Calculated properties

Calculations on Ba2HfO4 in I4/mmm with derived from r2SCAN+rVV10, and from the RPA on the lowest face (on RPBE's orbitals, with r2SCAN+rVV10's relaxation) yield a Griffith toughness by the RPA of 0.461 MPa √m.
Calculations on rhombohedral SrZrN2 in #166 with DFT (r2SCAN) yield an energy of the cheapest swap of two unlike atoms of 2.07 eV.
With r2SCAN with spin-orbit coupling, we obtain for monoclinic Ag2SnSe3 in #9 (temperature: 300, doping: 19) a conductivity mass with 10¹⁹ electrons per cm³ at 300 K of 0.22 mₑ, a peak power factor with electrons at 300 K for 10 fs of 1.7 μW/(cm K²), a peak power factor with electrons at 300 K for 10 fs along the best axis of 2.0 μW/(cm K²), a conductivity mass with 10¹⁹ holes per cm³ at 300 K of 1.40 mₑ, a peak power factor with holes at 300 K for 10 fs of 15.0 μW/(cm K²) and a peak power factor with holes at 300 K for 10 fs along the best axis of 19.5 μW/(cm K²).
Calculations on the orthorhombic Hg4TeSe3 (100) surface in #31 with DFT (r2SCAN) yield a surface energy of 0.12 J/m².
With HSE06+D3, we obtain for tetragonal Ga2SiTe in #122 a calculated band gap of 1.38 eV.
Calculations on the (110) surface of UNi4Zn in F-43m with DFT (r2SCAN) yield a work function of 3.89 eV.
With DFT (r2SCAN), we obtain for the tetragonal FeCo2Al4 (101) surface in #139 a surface energy of 1.96 J/m².
With r2SCAN+rVV10, we obtain for orthorhombic PrAgAsP in #62 a bulk modulus of 88 GPa.
Calculations on a carbon atom occupying a phosphorus lattice site in β-cadmium diphosphide in #96 with r2SCAN, against HSE06's band edges yield a defect's donor level, below the conduction-band bottom of 1.69 eV, a defect's acceptor level, above the valence-band top of 0.61 eV and a defect's deepest level, from the nearer band edge of 0.61 eV.
With DFT (r2SCAN), we obtain for orthorhombic CoPdSi in #62 an energy of formation of -0.45 eV per atom.
With r2SCAN+rVV10, we obtain for the tetragonal Y5Ag2Sb (001) surface in #140 a work function of 3.68 eV.
With DFT (r2SCAN), we obtain for trigonal La3TeS2 in #164 a volume of 28.2 Å³ per atom.
With HSE06+D3, we obtain for trigonal Sb3Te2S in #164 a calculated band gap of 0.00 eV.
With an optimally tuned hybrid (PBE-based), we obtain for Sr3GaP3 in Cmce a tuned share of exact exchange at short range of 24.5 % and a spread of the Wannier function that it's tuned on of 3.37 Å².
Calculations on monoclinic Ba2SiSe4 in #11 with r2SCAN+rVV10 yield a density of 4.89 g/cm³, an energy above competing phases of -83 meV/atom and a cohesive energy of 4.59 eV/atom. In the lab, it shows a density of 4.9 g/cm³ (monoclinic, calculated from X-ray cell).
With HSE06 (on a learned potential's structures, which DFT didn't relax again where its forces were small, with any size correction from that potential's own relaxations, and in HSE06's lattice), we obtain for trirutile V2WO6 a migration barrier for interstitial Cu along the easiest path, by HSE06 of 0.561 eV.
With DFT (r2SCAN), we obtain for the cubic MnAuSn (100) surface in #216 a work function of 4.43 eV.
With DFT (r2SCAN), we obtain for triclinic Ca3Mn2Ir2O12 in #1 a calculated band gap of 0.00 eV.
With r2SCAN+rVV10, we obtain for the (110) surface of tetragonal zinc thioaluminate (ZnAl2S4) in #82 an ionization potential of 6.80 eV.
Calculations on tetragonal zinc cyanamide (ZnCN2) in #122 with DFT (r2SCAN) yield a volume of 13.1 Å³ per atom. In the lab, it shows a volume of 13.16 Å³/atom (293 K, diffraction).
Calculations on the tetragonal thallium indium diselenide (110) surface in #140 with r2SCAN+rVV10 yield a surface energy of 0.31 J/m².
Calculations on a cobalt atom occupying a tin lattice site in triclinic In4Sn3O12 in #2 with the study of a defect (r2SCAN, against HSE06's band edges) yield a defect's formation energy in mid-gap, under the growth that favours it of 1.51 eV.
With DFT (r2SCAN), we obtain for tetragonal BaAu2Ge2 in #139 a volume of 22.9 Å³ per atom.
Calculations on the (10-1) surface of La2Co in C2/m (no spin) with r2SCAN+rVV10 yield a surface energy of 0.87 J/m².
With DFT (r2SCAN), we obtain for hexagonal TbPt2In in #194 a volume of 20.2 Å³ per atom.
Calculations on rhombohedral CaHgO2 in #166 with hybrid DFT (HSE06) yield an energy of formation of -1.77 eV per atom.
Calculations on rock-salt ScAs in Fm-3m with r2SCAN+rVV10 yield a net moment of 0.00 μB per atom.
With DFT (r2SCAN), we obtain for zincblende beryllium telluride a density of 5.01 g/cm³, an energy above competing phases of -465 meV/atom and a cohesive energy of 3.50 eV/atom. Measurements on it find a density of 5.09 g/cm³ (zincblende, calculated density) and a cohesive energy of 661 kJ/mol, or 3.43 eV per atom (heats of formation).
With py-sc-fermi, on r2SCAN's energies with HSE06's band edges, we obtain for orthorhombic germanium monoxide (GeO) in #19 a log10 of the free electrons per cm³ at 300 K of 11.0, a Fermi level at 300 K, below the conduction-band bottom of 0.48 eV and a log10 of the dissolved donor atoms per cm³ of 19.1.
With r2SCAN+U, we obtain for hexagonal LiMnP3O9 in #188 a net moment of 0.00 μB per atom.
Calculations on tetragonal Zr2TcSi2 in #127 with DFT (r2SCAN) yield a density of 6.66 g/cm³, an energy above competing phases of 73 meV/atom, a cohesive energy of 6.28 eV/atom and a states at Fermi level of 0.55 per eV per atom.
With DFT (r2SCAN), we obtain for MnSiB in P21/m a density of 5.29 g/cm³, an energy above competing phases of 93 meV/atom, a cohesive energy of 4.92 eV/atom and a states at Fermi level of 0.10 per eV per atom.